We ran r2SCAN meta-GGA on Ti<sub>2</sub>Cu<sub>3</sub> [I4/mmm] (under biaxial strain of -1% in the (001) plane) (remark: doubtful) and found that its average volume per atom is 13.6 Å³ per atom. Measurements on unstrained Ti2Cu3 (I4/mmm) find a volume of 13.77 Å³/atom (diffraction). We ran DFT (PBEsol) on CrB [P6<sub>3</sub>/mmc] and found that its theoretical density is 5.848 g/cm³, its avg. NN distance r<sub>NN</sub> is 2.116 Å, its a-axis lattice constant is 2.658 Å, its lattice parameter c is 5.829 Å and its average distance from the B site to its 6 nearest neighbors is 2.116 Å. Experimentally, CrB (δ, orthorhombic, Cmcm) has a density of 6.1 g/cm³. When BaNiIrSi<sub>2</sub> [I-4m2] is calculated with DFT (PBEsol), the bulk modulus K is 67 GPa. We ran LAK on ZnWN2 [P63mc] (remark: doubtful: it includes the strain energy of another functional's geometry) and found that its E<sub>form</sub> is -0.39 eV atom⁻¹. When MnPtZn<sub>2</sub> [P4/mmm] (at 2.5 GPa) is calculated with HSE06 hybrid DFT, the net spin moment is 1.07 Bohr magnetons per atom. When Sn<sub>2</sub>CrTe<sub>2</sub>F<sub>2</sub> [P-4m2] is calculated with r2SCAN meta-GGA (remark: not the ground state), the mean density of states in a window of roughly ±0.4 eV centred on E<sub>F</sub> is 0.458 states/eV per atom and the maximum spin magnetic moment on a single atom is 3.823 μB. We ran MVS on AgPSe [Pnma] (under biaxial strain of -1.6% in the (001) plane) and found that its calculated band gap is 0.00 eV. When Pt4Mn3Fe [I4/mmm] is calculated with r2SCAN meta-GGA (remark: not the ground state), the C13 is 156.1 GPa, the C33 is 248.7 GPa, the C44 is 98.80 GPa, the maximum spin magnetic moment on a single atom is 4.197 μB, the VRH Poisson's ratio is 0.318 and the polycrystalline longitudinal sound velocity is 4.515 km s⁻¹. We ran SevenNet-l3i5 (machine-learned potential) on murchisite (Cr<sub>5</sub>S<sub>6</sub>) (remark: not the ground state) and found that its E<sub>form</sub> is -0.64 eV atom⁻¹. When CoAlSi [Pnma] is calculated with DFT (PBEsol), the E<sub>form</sub> is -0.53 eV atom⁻¹. When Fe<sub>2</sub>PdNi<sub>5</sub> [Pmmm] is calculated with SevenNet-0 (machine-learned potential), the bulk modulus K is 165 GPa. When Fe<sub>2</sub>Ni<sub>7</sub> [P-62m] (under biaxial strain of +2.4% in the (10-10) plane) is calculated with EAM (force field), the E<sub>strain</sub> is 10.68 meV/atom and the half-trace of the in-plane stress tensor (compression negative) is 5.979 GPa. We ran DFT-LDA on InAl<sub>2</sub>P<sub>2</sub>As [Imm2] and found that its calculated band gap is 1.27 eV. When Zr<sub>2</sub>AuGa<sub>3</sub> [R-3m] is calculated with DFT (PBEsol), the mean density of states in a window of roughly ±0.2 eV centred on E<sub>F</sub> is 0.511 states/eV per atom. When PdNiCuSb [Pmmm] is calculated with SevenNet-0 (machine-learned potential) (remark: without LO-TO splitting), the maximum zone-center phonon frequency (no LO-TO splitting) is 181 cm^-1. We ran PET-MAD-S 1.6 (machine-learned potential) on ordered AlP<sub>0.125</sub>As<sub>0.5</sub>Sb<sub>0.375</sub> [R3m] and found that its average volume per atom is 25.0 Å³ per atom. We ran r2SCAN meta-GGA on FeCu<sub>2</sub> [Fmmm] (remark: not the ground state) and found that its net spin moment is 0.00 Bohr magnetons per atom. When Li<sub>3</sub>NbS<sub>2</sub>Se<sub>2</sub> [Cmm2] (under biaxial strain of +1.6% in the (100) plane) is calculated with DFT (PBEsol), the average volume per atom is 28.9 Å³ per atom. When TaTiW2 [Fm-3m] is calculated with PET-MAD-S 1.6 (machine-learned potential), the average volume per atom is 16.5 Å³ per atom. We ran MACE-MPA-0 (machine-learned potential) on BaRh<sub>2</sub>Sn [Pmmn] and found that its energy relative to the R-3m phase is -2.46 meV/atom. When CaCuAs [P6<sub>3</sub>/mmc] is calculated with vdW-DF2, the E<sub>form</sub> is -0.84 eV atom⁻¹. We ran PET-OMat-S (machine-learned potential) on ordered Sc<sub>4</sub>Sn<sub>0.5</sub>Si<sub>1.5</sub>N [Amm2] and found that its average volume per atom is 18.8 Å³ per atom. We ran AM05 on Si [Pm-3m] (under biaxial strain of +0.75% in the (001) plane) (remark: doubtful: the k-mesh, or the interpolation on it, may be too coarse) and found that its average volume per atom is 16.0 Å³ per atom. Experiment gives unstrained Si (Fd-3m) a volume of 20.02 Å³/atom (298 K, diffraction). When Ca<sub>2</sub>Co<sub>3</sub>Zn [R-3m] is calculated with DFT (PBEsol), the E<sub>form</sub> is 0.04 eV atom⁻¹. We ran r2SCAN meta-GGA on Zr<sub>4</sub>CrN<sub>5</sub> [R-3m] and found that its E<sub>form</sub> is -1.72 eV atom⁻¹. We ran HSE12s on Fe3CoSi4 [R3] and found that its calculated band gap is 0.00 eV. When 2H-VTe<sub>2</sub> [P6<sub>3</sub>/mmc] (same cell size and shape as TaTe<sub>2</sub>) is calculated with PBEsol+DMFT, the calculated band gap is 0.00 eV. We ran BEEF-vdW on Ba3NiNb2O9 [P-3m1] (-0.75% uniaxial strain along [11-20]) and found that its calculated band gap is 1.61 eV. We ran HSE12s on Sc<sub>2</sub>TiN<sub>3</sub> [Cmcm] and found that its calculated band gap is 0.00 eV. When ordered Mg<sub>0.5</sub>Hg<sub>0.5</sub>S<sub>0.25</sub>Te<sub>0.75</sub> [P3m1] is calculated with r2SCAN meta-GGA, the E<sub>form</sub> is -0.64 eV atom⁻¹. We ran DFT (PBEsol) on NaPbLaBr6 [P3] and found that its directionally averaged hole effective mass (harmonic mean) is 1.068 m₀. We ran HSE06 hybrid DFT on RbKOsO<sub>2</sub>F<sub>4</sub> [Cm] (at 16 GPa) and found that its largest K–ligand distance in the first coordination shell is 2.911 Å and its volumetric change is -24.22 %.